Task: estimate the bond-order (force field) result for the cadmium zinc telluride CdZnTe$_2$ [P3m1] (biaxial ε$_∥$ = -1.5%, (0001) plane).
Answer: volume 30 Å³ per atom

Q: What does TPSS give for the cadmium oxide CdO [Fm$\bar{3}$m] (under 6 GPa pressure)?
A: The volume is 13 Å³ per atom.
Experimentally, CdO (Fm-3m) at ambient pressure has a volume of 12.94 Å³/atom (diffraction).